Computed values

CuPt in P4/mmm, #123 (at 3 GPa) was studied in DFT (PBEsol), where its density of states within about 0.2 eV of the Fermi level equals 0.890 states/eV per atom and its mean Fermi velocity equals 4.015 10⁵ m/s.
Measurements on WN (P-6m2) find a volume of 10.23 Å³/atom (diffraction). WN in P63mc was studied in SCAN, where its volume equals 12 Å³ per atom.
Within SCAN, Ti5MoN6 in C2/m (-2.4% uniaxial strain along [001]) is found to have a density of states within about 0.4 eV of the Fermi level of 0.419 states/eV per atom.
Within rVV10, MoSn3Se8 in P-6m2, #187 is found to have a volume of 25 Å³ per atom.
SnPb5S4Se2 in P1, #1 (+0.5% biaxial strain in the (001) plane) was studied in DFT (PBEsol), where its lattice constant a equals 4.222 Å, its lattice constant b equals 8.446 Å, its lattice constant c equals 9.395 Å, its density equals 7.535 g/cm³, its mean distance to the nearest neighbour equals 2.916 Å and its strain normal to the (001) plane equals -0.078 %.
Within r²SCAN+rVV10, FeCrCl3Br3 in R3, #146 (remark: doubtful) is found to have a hole mass (harmonic mean over directions) of 2.747 m_e.
WZrC2 in P-6m2, #187 (+1.2% uniaxial strain along [1-100]) was studied in DFT (PBEsol), where its volume equals 12 Å³ per atom.
Within rigid-ion Morse (force field), Ba3Zr2SnO9 in Cmmm is found to have a volume of 15 Å³ per atom.
WO2F in P4/mmm was studied in DFT (PBE), where its density of states within about 0.2 eV of the Fermi level equals 0.309 states/eV per atom and its mean Fermi velocity equals 6.492 10⁵ m/s.
GeSi5 in P3m1, #156 (-2% biaxial strain in the (0001) plane) was studied in GFN1-xTB (tight binding) (remark: doubtful: the gap is so narrow that the bands may be inverted), where its mean electron effective mass equals 0.47 electron masses.
Within LDA+U, H4CoO2BrCl in Cm, #8 (spins alternating (001) planes) (remark: doubtful) is found to have a largest spin moment on one atom of 2.627 μB.
Al3YN4 in Pm-3m, #221 (on the lattice of ScAl3N4) was studied in DFT (r2SCAN), where its hole mass (harmonic mean over directions) equals 0.435 m_e.